Calculations on chalcopyrite CuBS2 with HSE yield a calculated VBM–CBM gap of 2.76 eV. As measured, it has a band gap of 3.61 eV (powder, UV-Vis diffuse reflectance).

Calculations on CdBe5Se6 (Cm) with HSE yield a calculated VBM–CBM gap of 3.39 eV.